r²SCAN+rVV10 predicts that Tm3TiBi5 (P63/mcm) has a theoretical density of 11.28 g/cc and a DOS(EF) of 0.339 per eV per atom.
r²SCAN+rVV10 predicts that TlCr(SeO4)2 (P-3) has an enthalpy of formation of -1.15 eV per atom.
HSEsol gives TlLaSe2 (Pmmn) an enthalpy of formation of -1.55 eV per atom.
DFT-r2SCAN gives Ti4GeSiC2 (P-6m2) a theoretical density of 5.02 g/cc, an energy relative to competing phases of 38 meV per atom, an energy of cohesion of 6.19 eV per atom and a DOS(EF) of 0.38 per eV per atom.
r²SCAN+rVV10 predicts that Rb₂BaMgBr₆ (Fm3̄m) has an enthalpy of formation of -1.99 eV per atom.
r²SCAN+rVV10 gives NaEuCl₃ (Cmcm) (remark: the magnetic order is undecided) a maximum local magnetic moment of 6.87 μB, a net magnetization of 0.67 T and an energy of the lowest non-ferromagnetic order relative to the ferromagnetic state of 0.0 meV per magnetic atom.
r²SCAN+U+rVV10 predicts that Cr4Ge3F24 (R-3) has a theoretical density of 4.12 g/cc and an energy relative to competing phases of -2 meV per atom.
r²SCAN+rVV10 gives Tl5Tm2Bi3Te10 (R-3m) an enthalpy of formation of -0.68 eV per atom.
PBEsol against the same mixture gives Co₇Ge (Im3̄m) (compare: mixture) a PBEsol decomposition energy ΔE_decomp (compound minus competing-phase mixture) of 103 meV per atom.
DFT-r2SCAN predicts that CaMnNi₂P₂ (P3̄m1) has a net magnetization of 0.65 μB per atom.
r²SCAN+rVV10 predicts that Cs₂PtBr₅ (P4/mmm) has a volume of 36.6 Å3/atom.
G0W0@r²SCAN predicts that LaAsOSe₂ (P2₁/m) has a G0W0-corrected r2SCAN minimum direct band gap of 0.67 eV and a minimum direct gap minus fundamental gap from G0W0 on top of r2SCAN of 0.02 eV.
DFT-PBE gives lautite (CuAsS) an enthalpy of formation of -0.18 eV per atom. As measured, it has a formation enthalpy of -64.3 kJ/mol (at 298 K, by electromotive force measurements).
DFT-r2SCAN gives Na₂MnSiO₄ (Pc) a calculated band gap of 2.47 eV.
DFT (LDA) gives Cs₂RbCaF₅ (Pmm2) (compare: mixture) a DFT-LDA bandgap Eg of 5.47 eV.
r²SCAN+U predicts that Ca₂UO₄ (Pbam) (remark: the magnetic order is undecided) has a net magnetization of 0.29 μB per atom.
DFT-r2SCAN predicts that KI3 (P4/mmm) has an enthalpy of formation of -0.83 eV per atom. In experiments on KI3 (phase not stated), the formation enthalpy is -76.6 kcal/mol (298 K).
HSEsol gives BaAl₂Te₄ (I422) a calculated lowest direct bandgap of 2.45 eV, a theoretical density of 4.86 g/cc and an energy relative to competing phases of 10 meV per atom.
DFT-PBE predicts that Li5Cu2O4(O2)2 (Amm2) has a volume of 9.7 Å3/atom.
DFT-PBE predicts that CuAl₃O₆ (R3) has a maximum local magnetic moment of 0.91 μB, a net magnetization of 0.00 T and an energy of the lowest non-ferromagnetic order relative to the ferromagnetic state of -1 meV per magnetic atom.
DFT-r2SCAN gives MgGeP₂ (P4₁2₁2) a volume of 23.0 Å3/atom.
GW (G0W0@r²SCAN) predicts that CsPF6 (R-3m) has a calculated band gap of 13.05 eV.
DFT-HSE06 gives Sr₂H₃Cl (P3̄m1) a calculated lowest direct bandgap of 3.03 eV.
r²SCAN+U fit to orders, mean field predicts that MgNiO2 (P4/mmm) (transition: Néel) has a T_N^MF (total-energy mapping) of 490 K.
DFT-r2SCAN gives BaMnSbAs (Imm2) an enthalpy of formation of -0.94 eV per atom.
r²SCAN+U predicts that Cs₇Mn₂F₁₁ (I4/mmm) has a volume of 22.0 Å3/atom.
r²SCAN+U predicts that NaCoIO₆ (P312) has a calculated band gap of 1.68 eV.
r²SCAN+U gives MnTi₂Br₆ (C2/m) a maximum local magnetic moment of 4.56 μB, a net magnetization of 0.00 T and an energy of the lowest non-ferromagnetic order relative to the ferromagnetic state of -11 meV per magnetic atom.
DFT-PBE gives La₃Ir₅Si (C2/m) a net magnetization of 0.00 μB per atom.
DFT-PBE gives Ti3Sn (Pm-3m) a theoretical density of 6.02 g/cc, an energy relative to competing phases of 37 meV per atom, an energy of cohesion of 5.02 eV per atom and a DOS(EF) of 1.30 per eV per atom. When Ti3Sn (P63/mmc) is measured, the density is 6 g/cm³.
DFT-HSE06 predicts that CsTlSr₂Cl₆ (I4/mmm) has a calculated band gap of 4.29 eV.
r²SCAN+rVV10 gives Li₃WO₃F₃ (I4/mmm) a net magnetization of 0.00 μB per atom.